Calculated properties

SCAN predicts that PbSiSb2 (R3m) (at 2 GPa) has a Fermi-surface average of vF of 9.318 10⁵ m/s.
r2SCAN predicts that delta-WN (P-6m2) (+3% biaxial strain in the (0001) plane) has a Fermi-surface average of vF of 6.875 10⁵ m/s.
SCAN predicts that CoAl₃ (#221) (ε_[111] = -1.2%, uniaxial) (remark: doubtful) has a Fermi-surface average of vF of 5.956 10⁵ m/s.
LDA gives anti-CdI2-type Ta₂C (biaxially strained by -2.4% in the (0001) plane) (remark: doubtful) a Fermi-surface average of vF of 3.474 10⁵ m/s.
PBEsol gives hcp Co (#194) a Fermi-surface average of vF of 3.743 10⁵ m/s, a near-EF spin polarization of -61.06 %, a largest atomic spin magnetic moment of 1.563 μB, an unscreened plasma energy averaged over polarisation directions of 6.356 eV, a bare in-plane plasma frequency ωp,ab of 6.125 eV and a c-axis Drude plasma frequency of 6.795 eV. When it is measured, the ordered moment is 1.72 μB (for Co, 0 K, neutron diffraction) and the plasma energy is 3.97 eV (Drude fit by eye to infrared optical constants).
RPBE gives L12 Pd3Au (Pm-3m) (+2% biaxial strain in the (110) plane, other dimensions held) (remark: doubtful) a Fermi-surface average of vF of 2.426 10⁵ m/s.
r2SCAN predicts that LiRuCd₂ (#225) has a Fermi-surface average of vF of 4.657 10⁵ m/s.
PBE gives Cu (Fm-3m) (-1% biaxial strain in the (001) plane) a Fermi-surface average of vF of 10.88 10⁵ m/s, a ΔE vs. the undeformed cell of 1.137 meV/atom and an average in-plane normal stress (+ tensile, − compressive) of -1.431 GPa.
LDA gives hcp Au (#194) a Fermi-surface average of vF of 12.47 10⁵ m/s.
PBEsol gives In2Bi (P6/mmm) a Fermi-surface average of vF of 9.844 10⁵ m/s.
LDA gives NiCu (#65) a Fermi-surface average of vF of 3.290 10⁵ m/s.
SCAN predicts that ZrN (P63/mmc) (-1.5% biaxial strain in the (11-20) plane, other dimensions held) (remark: doubtful) has a Fermi-surface average of vF of 4.825 10⁵ m/s.